1. orthorhombic Ta3Nb2B6(081) surface (Cmmm): r²SCAN work function Φ 4.59 eV
2. Ti5RhSb2 (I4/mcm), (110) surface: r²SCAN work function Φ 4.12 eV
3. tetragonal Sm2Ru5Ga9(101) surface (I4/mmm): r²SCAN work function Φ 4.18 eV
4. ThHg2Sn (Fm-3m), (331) surface: r²SCAN work function Φ 3.89 eV
5. MnCoAl2 (P4/mmm), (103) surface: r²SCAN work function Φ 4.39 eV
6. LaPtSi2 (Cmcm), (101) surface: r²SCAN work function Φ 3.94 eV
7. orthorhombic YWC2(102) surface (Pnma): r²SCAN work function Φ 3.27 eV
8. La6TaO12 (R-3), (31-42) surface: r²SCAN work function Φ 5.10 eV
9. orthorhombic Ti2Cr3Pt3(112) surface (Pmmm): r²SCAN work function Φ 4.57 eV
10. orthorhombic NdNiSn(210) surface (Pnma), without spin polarization: r²SCAN work function Φ 3.46 eV
11. monoclinic ReN2(110) surface (P21/c): r²SCAN work function Φ 5.73 eV
12. MnFe4Ga (P-1), (1-22) surface: r²SCAN work function Φ 4.62 eV
13. MnGa2 (P-1), (101) surface: r²SCAN work function Φ 4.46 eV
14. orthorhombic TiNiSi(112) surface, without spin polarization: r²SCAN work function Φ 4.49 eV
15. MoRhP (Pnma), (210) surface: r²SCAN work function Φ 4.63 eV
16. CaMgPd (Pnma), (210) surface: r²SCAN work function Φ 3.31 eV
17. tetragonal AgAu7Al2(118) surface (I4/mmm): r²SCAN work function Φ 4.75 eV
18. orthorhombic Co3In2Sn2(114) surface (Immm): r²SCAN work function Φ 4.38 eV
19. tetragonal CaCu2Zn9(210) surface (I41/amd): r²SCAN work function Φ 4.03 eV
20. tetragonal CaNi4As3(102) surface (P4/mmm), without spin polarization: r²SCAN work function Φ 4.15 eV
21. γ′-Ni3Al(110) surface: r²SCAN work function Φ 4.31 eV
22. tetragonal Nb5Cu4Si4(100) surface (I4/m): r²SCAN work function Φ 4.44 eV
23. CuAl2-type FeGe2(101) surface: r²SCAN work function Φ 4.53 eV
24. V6NiGa (Pm-3), (210) surface: r²SCAN work function Φ 4.25 eV
25. tetragonal MnCuAl2(110) surface (P4/mmm): r²SCAN work function Φ 4.54 eV
26. Ni3B (Pnma), (110) surface, no spin: r²SCAN work function Φ 5.20 eV
27. triclinic Ti2Ta3W(10-1) surface (P-1): r²SCAN work function Φ 3.48 eV
28. ScPd15Pb4 (P4/mmm), (115) surface: r²SCAN work function Φ 4.51 eV
29. hexagonal Mn3Pt(10-12) surface (P63/mmc): r²SCAN work function Φ 4.08 eV
30. monoclinic Cr3Te4(20-1) surface: r²SCAN work function Φ 4.75 eV [experiment: Cr3Te4 (C2/m): work function = 5.49 eV (film, 7 nm, synchrotron photoemission)]
31. cubic MoZn7(100) surface (Fm-3m): r²SCAN work function Φ 4.32 eV
32. Y2Ru (Pnma), (001) surface: r²SCAN work function Φ 3.00 eV